Calculated properties

S (C222_1) by LDA -> computed energy band gap 1.72 eV [experiment: S (Fddd): band gap 2.65 eV (298 K)]
LaAlSe2 (P2_1), on the lattice of LaGaSe2 by HSE06 -> computed energy band gap 0.59 eV
ordered Hf0.5Zr0.5O2 (Pc) by TASK -> computed energy band gap 5.11 eV
ordered Sc0.25In0.25Al0.5N (P-4m2) by HLE17 -> computed energy band gap 2.40 eV
CuBiW2O8 (P1), -0.5% biaxial strain in the (001) plane by r2SCAN (remark: doubtful: the k-points may have missed a band edge, or a crossing of bands) -> computed energy band gap 1.36 eV [experiment: unstrained CuBiW2O8 (P1): band gap 1.97 eV (powder, band-edge photoluminescence)]
MgLa2SiO6 (R-3), on the lattice of MgY2SiO6 by LAK -> computed energy band gap 4.62 eV
In2AlP2As (I-4m2), at 2 GPa by r2SCAN -> computed energy band gap 1.53 eV
ordered In0.2Ga0.4Al0.4As (I-4m2) by HSE06 -> computed energy band gap 1.51 eV
Mg2NiAu (Fm-3m) by MS2 -> computed energy band gap 0.00 eV
CdSe (R3m) by HSE06 -> computed energy band gap 1.51 eV [experiment: CdSe (P63mc): band gap 1.73 eV (bulk)]
Pb4CdTe3Se2 (C2/m) by PBEsol (remark: doubtful: the gap is so narrow that the bands may be crossed or inverted) -> computed energy band gap 0.06 eV
ordered W0.5Mo0.5Ge0.25Si1.75 (P4mm) by HSEsol -> computed energy band gap 0.00 eV